## fluorite-type nickel disilicide, +2% equibiaxial strain in (111)
SevenNet-l3i5 (machine-learned potential) results
lowest optical phonon at the zone centre (negative if imaginary): 242.7 cm⁻¹

## β-tin nitride
PBE results
lowest optical phonon at the zone centre (negative if imaginary): 57.01 cm⁻¹

## CdZnSSe (P3m1), +1% biaxial strain in the (0001) plane
PET-OMat-S (machine-learned potential) results
lowest optical phonon at the zone centre (negative if imaginary): 48.34 cm⁻¹

## Co2 Cu3 Ni1 (#164)
MACE-MPA-0 (machine-learned potential) results
lowest optical phonon at the zone centre (negative if imaginary): 60.86 cm⁻¹

## Al1 As3 In2 (#44), fixed In$_2$AlP$_3$ cell
PBEsol results
lowest optical phonon at the zone centre (negative if imaginary): 38.81 cm⁻¹

## rocksalt lithium chloride, (110) in-plane biaxial strain of +4.5%, no out-of-plane cell relaxation
PBEsol results
lowest optical phonon at the zone centre (negative if imaginary): 109.9 cm⁻¹
mean electronic relative permittivity: 2.964
long-wavelength refractive index (mean over directions): 1.722
experimental value: unstrained LiCl (Fm-3m): refractive index = 1.662 (at 589.3 nm, immersion method); unstrained LiCl (NaCl structure, Fm-3m): electronic permittivity = 2.75 (290 K)

## Al2 As1 Ga1 Sb2 (#44)
PET-OMat-S (machine-learned potential) results
lowest optical phonon at the zone centre (negative if imaginary): 64.32 cm⁻¹

## silicon dicarbide (#164), -0.5% equibiaxial strain in (0001)
PET-OMAD-S (machine-learned potential) results
lowest optical phonon at the zone centre (negative if imaginary): 187.6 cm⁻¹

## Nb1 O6 Sr2 Ti1 (#123)
MACE-MPA-0 (machine-learned potential) results
lowest optical phonon at the zone centre (negative if imaginary): 72.72 cm⁻¹

## Al1 As2 Ga2 Sb1 (#44)
LDA results
lowest optical phonon at the zone centre (negative if imaginary): 59.20 cm⁻¹

## L12 Cu3Ag (Pm-3m), +2% biaxial strain in the (001) plane, other dimensions held
PBEsol results
lowest optical phonon at the zone centre (negative if imaginary): 116.0 cm⁻¹

## Ge4 Pb1 Se2 Te3 (#8)
PET-MAD-S 1.6 (machine-learned potential) results
lowest optical phonon at the zone centre (negative if imaginary): 39.55 cm⁻¹